[DFT (PBE)] monoclinic Sc3YAl2N6 (C2/m, No. 12): harmonic mean of the directional hole effective masses = 0.364 mₑ
[DFT (PBEsol)] monoclinic Sc2AlN3 (C2/c, No. 15), +1% (100) biaxial strain: maximum first-shell Al–neighbour separation r_max = 2.227 Å, lattice strain perpendicular to the (100) planes = -0.439 %
[DFT (PBEsol)] Pb2ZrTiO6 (Pmm2), started as Pm: calculated lowest direct bandgap = 2.284 eV
[PET-MAD-S 1.6 (machine-learned potential)] hexagonal ScZn2S3F (P-6m2, No. 187): atomic volume = 15.6 Å3/atom
[r2SCAN+D3(BJ)] CdZnSSe (P3m1): calculated lowest direct bandgap = 1.764 eV; vs measured: Cd0.5Zn0.5S0.5Se0.5 (wurtzite, P63mc): band gap 2.45 eV (film, 300 K, optical transmission)
[DFT (PBE)] pre-perovskite PbTiO3 (I4/m, No. 87), +1.5% (001) biaxial strain: atomic volume = 15.6 Å3/atom; vs measured: unstrained PbTiO3 (I4/m): volume 14.65 Å³/atom (293 K, diffraction)
[PBE+D3(BJ)] monoclinic In6Te2Se3S (Cm, No. 8): harmonic mean of the directional hole effective masses = 0.128 mₑ
[DFT (PBE)] cubic LiSrTiH6 (F-43m, No. 216): largest on-site spin moment = 0.523 Bohr magnetons
[PBE+D3(BJ)] Ga6AlInP8 (Pm), -0.8% uniaxial strain along [010]: harmonic mean of the directional hole effective masses = 0.222 mₑ
[rev-vdW-DF2] rhombohedral ZnGa2S4 (R-3m, No. 166): calculated lowest direct bandgap = 1.028 eV
[MS2] NaCl-type AgCl: Voigt–Reuss–Hill shear modulus = 6.81 GPa, VRH Young's modulus = 19.53 GPa, C11 = 67.96 GPa, C12 = 40.61 GPa, C44 = 4.09 GPa; vs measured: shear modulus 7.1 GPa, Young's modulus 20 GPa, C11 60.1 GPa (NaCl type, single crystal, 298 K), C12 36 GPa (NaCl structure), C44 6.25 GPa (single crystal, 293 K, ultrasonic)
[DFT (PBEsol)] monoclinic MgCd3Zn4O8 (Pm, No. 6), ε_[001] = +1.5%, uniaxial: energy difference ΔE with respect to the unstrained lattice = 1.055 meV atom⁻¹, stress along the uniaxial loading direction (positive for tension) = 1.802 GPa
[GW (G0W0@PBE)] orthorhombic LaYAl2O6 (Imm2, No. 44), +1.5% (001) biaxial strain: calculated band gap = 6.11 eV
[SevenNet-l3i5+D3(BJ) (machine-learned potential)] In6WO12 (R-3), +1% uniaxial strain along [1-100], other dimensions held: energy difference ΔE with respect to the unstrained lattice = 0.876 meV atom⁻¹, stress along the uniaxial loading direction (positive for tension) = 2.195 GPa
[r2SCAN+rVV10] Cd2SeTe (R3m): calculated band gap = 0.59 eV
[optB88-vdW] cubic Cu (Fm-3m, No. 225): bulk modulus B = 154 GPa; vs measured: bulk modulus 137.1 GPa (300 K, ultrasonic pulse-echo)